Computed values

DFT-PBE run on ordered Sn0.25Ge0.75 (space group Pmn21) finished: atomic volume = 26.8 A^3/atom
DFT-r2SCAN run on ZnGeAsP (space group I212121), 1 + 1 superlattice finished: atomic volume = 21.2 A^3/atom
DFT-PBEsol run on LiAu3 (space group P63/mmc) finished: atomic volume = 15.9 A^3/atom; vs experiment: LiAu3 (Pm-3m): volume 15.68 Å³/atom (diffraction)
DFT-PBE run on CsCaYTe3 (space group Cmcm) finished: atomic volume = 42.2 A^3/atom